DFT results

Within PET-OMat-S (machine-learned potential), orthorhombic IrCd₂Sn₂ [#41] (1 + 1 superlattice) is found to have an enthalpy of formation of -0.02 eV per atom.
Within LDA, monoclinic Ti₂WAl₂Ga [#12] (remark: doubtful: it includes the strain energy of another functional's geometry) is found to have an enthalpy of formation of -0.23 eV per atom.
Within HSE06, tetragonal La₂CoPdGe₄Si₂ [#99] (2 + 2 superlattice) is found to have a theoretical band-gap energy of 0.00 eV.
tetragonal Ta₅Cu [#123] was studied in HSE06, where its enthalpy of formation equals 0.07 eV per atom.
tetragonal rutile tin dioxide was studied in r²SCAN, where its mean atomic volume equals 12.1 Å³ per atom. When SnO2 (P42/mnm) is measured, the volume is 11.91 Å³/atom (diffraction).
rhombohedral Sc₂NAs [#166] was studied in r²SCAN, where its enthalpy of formation equals -1.66 eV per atom.
Within r²SCAN+SOC, Ca2Pt2Zn [Immm] (remark: doubtful: it includes the strain energy of another functional's geometry) is found to have an enthalpy of formation of -0.92 eV per atom.
Within PET-OMat-S (machine-learned potential), tetragonal ZrNb₂N [#129] is found to have an enthalpy of formation of -0.86 eV per atom.
trigonal Nb₆TeS [#147] (3 + 3 superlattice) was studied in HSE06, where its near-Fermi-level density of states (DOS, window half-width ≈ 0.4 eV) equals 0.437 states/eV per atom.
orthorhombic ScTaIr₂Sb₂ [#31] was studied in vdW-DF-C09 (remark: doubtful: it includes the strain energy of another functional's geometry), where its enthalpy of formation equals -0.66 eV per atom.
Within LDA, FeCo2Ir2ZnGa2 [P4/mmm] (2 + 2 superlattice) is found to have a bulk modulus B0 of 246 GPa.
Within PBEsol, monoclinic PdCuSe₄ [#10] is found to have a theoretical band-gap energy of 0.00 eV.